compound & space group & system & method & remark & result & measured \\
\hline
PtIn2GeO6 & R3 & +2.4% uniaxial strain along [0001] & HISS+SOC & - & calculated smallest direct gap 1.188 eV; uniaxial stress, positive in tension 8.687 GPa & - \\
SrPtAl & No. 198 & - & PET-OMat-S (machine-learned potential) & - & longitudinal speed of sound in a polycrystal 3.432 km/s; transverse speed of sound in a polycrystal 1.506 km/s; elastic Debye temperature 171.6 K & - \\
Ru2CuAl & No. 123 & - & optPBE-vdW & - & elastic constant C33 269.6 GPa; elastic constant C44 148.6 GPa; Poisson's ratio (Hill average) 0.296; longitudinal speed of sound in a polycrystal 6.027 km/s; transverse speed of sound in a polycrystal 3.242 km/s; elastic Debye temperature 454.4 K & - \\
Li2HgGeS3Se & No. 8 & - & AM05 & doubtful & hole mass (harmonic mean over directions) 1.083 m_e & - \\
dicesium oxide & No. 166 & - & hybrid DFT (HSE06) & - & volume 38 Å³/atom & - \\
Ta4Pd4AgAu3 & No. 5 & - & WC & doubtful: it includes the strain energy of another functional's geometry & energy of formation -0.3 eV/atom & - \\
FePd8Cu2 & C2/m & - & MACE-MPA-0 (machine-learned potential) & - & energy of formation -0.1 eV/atom & - \\
LaTlInBiSe4 & No. 10 & - & PET-MAD-S 1.6 (machine-learned potential) & - & energy of formation -1.0 eV/atom & - \\
CaCoAuSi2 & No. 119 & - & hybrid DFT (HSE06) & - & transverse speed of sound in a polycrystal 2.986 km/s; elastic Debye temperature 379.8 K & - \\
cubic perovskite potassium metatantalate & - & - & BLYP & doubtful & hole mass (harmonic mean over directions) 1.503 m_e & - \\
C15 TiCo2 & - & - & EAM (force field) & - & volume 13 Å³/atom & volume = 12.55 Å³/atom (diffraction) \\
TaNbMo2 & Pmmm & - & SOGGA & - & energy of formation -0.1 eV/atom & - \\